First-principles data

Mg4Zn3O7 (space group R-3m, No. 166) / DFT (r2SCAN) / lattice constant a: 2.993 angstrom / c: 51.26 angstrom
NaP(001) surface (space group P2_12_12_1, No. 19), 15.1 Å film / DFT (PBEsol) / CBM depth below vacuum: 1.52 eV
SrAs2O6 (space group P63/mcm), (10-11) surface, 3.9 Å film / DFT (PBEsol) / specific surface energy: 0.70 J/m2
LaCuS2(11-20) surface (space group P3m1, No. 156), 6.1 Å film / r2SCAN+rVV10 / CBM depth below vacuum: 2.60 eV
Zn8AgSe9 (space group P1), close pair / DFT (r2SCAN) / minimum distance between the two silver atoms: 3.952 angstrom
Y2Ge3N4O3, (100) film, about 8 Å thick (on the ordered crystal's own axes), with As for the outermost N / DFT (PBEsol) / CBM depth below vacuum: 5.01 eV
AuCuZn2 (space group Pmmn) / hybrid DFT (HSE06) / N(E) within ~0.2 eV of EF: 0.225 states/eV per atom
NaTi2TaO6 (space group R-3, No. 148) / DFT (PBEsol) / C33: 217.2 GPa / C44: 44.19 GPa / Poisson's ratio from the Hill-averaged bulk and shear moduli: 0.296 / isotropic aggregate VP: 5.972 km/s / isotropic aggregate VS: 3.216 km/s / Debye temperature from elastic constants: 470.1 K
TiSi3C4 (space group Cm, No. 8) / DFT (r2SCAN) / volume: 11.0 Å³ per atom
Mn3Au4 (space group I4/mmm) / DFT (r2SCAN) (remark: not the ground state) / N(E) within ~0.4 eV of EF: 0.348 states/eV per atom / spin polarisation of the electronic states near the Fermi level: -20.82 % / maximum spin magnetic moment on a single atom: 4.256 μ_B
SrCa2Te3 (space group P-3m1, No. 164) / HSE12s+SOC / calculated bandgap: 2.05 eV
As14Au2Te19 (space group P1, No. 1), middle pair / r2SCAN+rVV10 (remark: doubtful: the cells may differ in a second way, such as a distortion that only some of them made, so their differences needn't come from the stated change) / pair interaction energy E_int (negative values indicate attraction): -0.433 eV
Zr4CoNi3Bi4 (space group P-43m, No. 215) / DFT (PBEsol) / ΔEf: -0.41 eV per atom
Hf3AuN (space group Pm-3m, No. 221), neutral V_{Au} defect, 40-atom cell, from the pure elements / MACE-MPA-0 (machine-learned potential) / defect formation enthalpy ΔHf: 4.01 eV
epsilon-InSe, two-dimensional structure, 1 layer / r2SCAN+D3(BJ) / CBM depth below vacuum: 4.20 eV [measured: InSe (layered, R3m): electron affinity = 4.45 eV (few layers)]
ZrTiTa2Si8 (space group Amm2), neutral Si-on-Ta antisite, 36-atom cell, from the pure elements / r2SCAN+SOC (remark: doubtful: it includes the strain energy of another functional's geometry) / defect formation enthalpy ΔHf: 3.15 eV
Rh4Co5 (space group I4/mmm, No. 139) / MACE-MPA-0 (machine-learned potential) / lowest zone-center optical phonon frequency (negative if imaginary): 108.7 cm-1
VW4Si3 (space group I4/mcm, No. 140) / DFT (PBEsol) / N(E) within ~0.4 eV of EF: 0.537 states/eV per atom / Voigt–Reuss–Hill shear modulus: 141.2 GPa / E_VRH: 361.5 GPa / C11: 477.9 GPa / C12: 196.3 GPa / C13: 172.5 GPa
TiNbMnRu(110) surface (space group P4mm, No. 99), 19.3 Å film / r2SCAN+rVV10 / specific surface energy: 3.15 J/m2
Ca4Rh2Zn3 (space group C2/m, No. 12) / DFT (LDA) / N(E) within ~0.2 eV of EF: 0.512 states/eV per atom
BaRhB (space group P4/nmm, No. 129), Cu_{Rh} defect, 1 in 8 / DFT (r2SCAN) / N(E) within ~0.4 eV of EF: 0.621 states/eV per atom
Mn2Fe2PdPt5Ni6 (space group Fmm2, No. 42) / PET-OMat-S (machine-learned potential) / volume: 13.2 Å³ per atom
CsB3H8 (space group Cmcm, No. 63) / hybrid DFT (HSE06) / lattice constant a: 7.529 angstrom / length of lattice vector b: 8.707 angstrom / c: 8.944 angstrom
In2Sn7 (space group P-31m), (10-10) surface, 14.8 Å film / DFT (PBEsol) / ⟨dNN⟩: 3.172 angstrom / slab thickness d between the centres of the outermost atoms: 13.04 angstrom / shortest interatomic distance: 3.068 angstrom